Q: What does DFT (LDA) give for InSc<sub>2</sub>AlN<sub>4</sub> (P-4m2, No. 115) (biaxial ε<sub>∥</sub> = +1.5%, (001) plane)?
A: The calculated smallest direct gap is 2.037 eV.

Q: What does DFT-HSE06 give for Zn<sub>3</sub>GeO<sub>4</sub> (R3m, No. 160)?
A: The calculated smallest direct gap is 2.067 eV.

Q: What does GW (G0W0 from PBE) give for CuAu-ordered Al<sub>0.5</sub>Ga<sub>0.5</sub>N?
A: The calculated smallest direct gap is 4.068 eV.

Q: What does GLLB-SC give for ordered Ge<sub>1.5</sub>Si<sub>1.5</sub>N<sub>4</sub> (Pm, No. 6) (biaxial ε<sub>∥</sub> = +1.5%, (001) plane)?
A: The calculated smallest direct gap is 5.026 eV.

Q: What does DFT-PBEsol give for digallium tetrachloride (Pnna, No. 52)?
A: The calculated smallest direct gap is 3.413 eV.

Q: What does LAK give for tetragonal indium(II) telluride (I4/mcm, No. 140) (shear strain of +4.5% between the [100] and [001] directions)?
A: The calculated smallest direct gap is 0.371 eV.
Experiment gives unstrained InTe (tetragonal TlSe-type, I4/mcm) a band gap of 0.4 eV (77 K, scanning tunnelling spectroscopy).

Task: estimate the DFT-r2SCAN result for raspite-type lead tungsten oxide (+1% strain along the [100] axis, no transverse cell relaxation).
Answer: calculated smallest direct gap 2.910 eV
Experiment gives unstrained PbWO4 (P21/c) an optical gap of 3.75 eV (6 K, exciton band from reflectance with Kramers-Kronig analysis).

Task: estimate the PBE+D3(BJ) result for WMoS<sub>3</sub>Se (P3m1, No. 156) (+3% (0001) biaxial strain, out-of-plane dimension fixed).
Answer: calculated smallest direct gap 1.273 eV

Task: estimate the PBE0 result for ScIn<sub>3</sub>O<sub>6</sub> (R3, No. 146).
Answer: calculated smallest direct gap 4.326 eV

Q: What does DFT-PBEsol give for marcasite-type RuAs2 (Pnnm) (+0.75% uniaxial strain along [010])?
A: The calculated smallest direct gap is 0.796 eV.

Task: estimate the PBE0@PBE result for chalcopyrite silver gallium disulfide (I-42d, No. 122).
Answer: calculated smallest direct gap 2.656 eV
In the lab, AgGaS2 (I-42d) shows a band gap of 2.68 eV (chalcopyrite).

Q: What does GFN1-xTB (tight binding) give for ordered Si<sub>0.5</sub>Ge<sub>0.5</sub> (P-3m1, No. 164) (-1.5% strain applied along the [0001] axis)?
A: The calculated smallest direct gap is 1.010 eV.

Q: What does HSE06@PBE give for cadmium(II) telluride?
A: The calculated smallest direct gap is 1.443 eV.
In the lab, it shows a band gap of 1.5 eV (sphalerite, at Γ).

Q: What does HSE06@PBE give for NbSe2Br2 (C2/m) (+1.2% biaxial strain in the (001) plane)?
A: The calculated smallest direct gap is 1.262 eV.

Task: estimate the r2SCANh result for CuZn<sub>2</sub>GaS<sub>4</sub> (I-42m, No. 121) (+0.75% strain applied along the [001] axis).
Answer: calculated smallest direct gap 2.549 eV

Q: What does PBE0 give for Ge<sub>2</sub>N<sub>2</sub>O (Cmc2<sub>1</sub>, No. 36) (biaxial ε<sub>∥</sub> = +1.5%, (001) plane)?
A: The calculated smallest direct gap is 4.604 eV.

Q: What does GLLB-SC give for β-Si3N4 (P63/m) (+6.75% shear strain between [0001] and [11-20])?
A: The calculated smallest direct gap is 7.181 eV.
In experiments on unstrained Si3N4 (Fd-3m), the band gap is 5.05 eV.

Task: estimate the mBJ result for scandium orthoniobate (P-4m2, No. 115) (constrained to the YNbO<sub>4</sub> lattice).
Answer: calculated smallest direct gap 2.769 eV
In experiments on ScNbO4 (P2/c), the optical gap is 4.8 eV (from a fit with excitons, not a Tauc plot, at room temperature, by diffuse reflectance, on a powder).

Q: What does DFT-r2SCAN give for α-stannous selenide (Pnma, No. 62) (+2.25% strain applied along the [010] axis)?
A: The calculated smallest direct gap is 0.969 eV.
When unstrained SnSe (orthorhombic layered Pmcn, Pnma) is measured, the smallest direct gap is 1.05 eV (300 K, polarised white-light reflection/transmission).

Task: estimate the DFT-HSE06 result for InAlO<sub>3</sub> (R3c, No. 161).
Answer: calculated smallest direct gap 3.868 eV

Task: estimate the DFT-HSE06 result for Hf<sub>3</sub>GeO<sub>8</sub> (Cmmm, No. 65).
Answer: calculated smallest direct gap 4.224 eV

Task: estimate the DFT-PBE result for W3MoSe8 (P-6m2) (at 4 GPa).
Answer: calculated smallest direct gap 1.385 eV

Q: What does PBE0 give for AsGa3N4 (P3m1) (on the lattice of InGa3N4)?
A: The calculated smallest direct gap is 2.150 eV.

Q: What does PW91 give for Tl<sub>2</sub>As<sub>2</sub>TiS<sub>6</sub> (P-3, No. 147)?
A: The calculated smallest direct gap is 1.031 eV.

Task: estimate the DFT-PBE result for rock-salt indium mononitride (biaxial ε<sub>∥</sub> = -1.5%, (001) plane) (remark: doubtful: the gap is so narrow that the bands may be crossed or inverted).
Answer: calculated smallest direct gap 0.915 eV
In the lab, unstrained InN (wurtzite, P63mc) shows a band gap of 0.7 eV (298 K, approximate).

Q: What does GW (G0W0 from PBE) give for wurtzite GaN (P63mc) (+2% biaxial strain in the (0001) plane)?
A: The calculated smallest direct gap is 2.481 eV.
Experiment gives unstrained GaN (2H, P63mc) a band gap of 3.39 eV (direct).

Q: What does DFT-HSE06 give for orthorhombic tridymite (SiO2) (C2221)?
A: The calculated smallest direct gap is 7.312 eV.
As measured, SiO2 (P42/mnm) has an optical gap of 8.75 eV (single crystal, 290 K, optical absorption threshold).

Q: What does PBE0@PBE give for 6H-carborundum (relaxed from P63mc)?
A: The calculated smallest direct gap is 4.833 eV.
Experiment gives SiC (cubic, F-43m) a smallest direct gap of 6.0 eV (300 K).

Task: estimate the HSE06@PBE result for MgZn3O4 (I-42m) (+1.5% biaxial strain in the (001) plane).
Answer: calculated smallest direct gap 2.908 eV
As measured, MgZn3O4 (alloy, P63mc) has a band gap of 3.83 eV (film, optical absorption).

Task: estimate the DFT-PBE result for Sc<sub>4</sub>AlGaN<sub>6</sub> (C2/m, No. 12) (biaxial ε<sub>∥</sub> = +2.4%, (001) plane).
Answer: calculated smallest direct gap 1.500 eV

Task: estimate the GFN1-xTB (tight binding) result for WSSe (P-6m2, No. 187) (biaxial ε<sub>∥</sub> = +1.5%, (0001) plane).
Answer: calculated smallest direct gap 1.549 eV
Experimentally, WSSe (alloy, P63/mmc) has an optical gap of 1.77 eV (1 layer, micro-photoluminescence peak).

Task: estimate the DFT-PBE result for GeSi<sub>2</sub> (I-4m2, No. 119).
Answer: calculated smallest direct gap 0.626 eV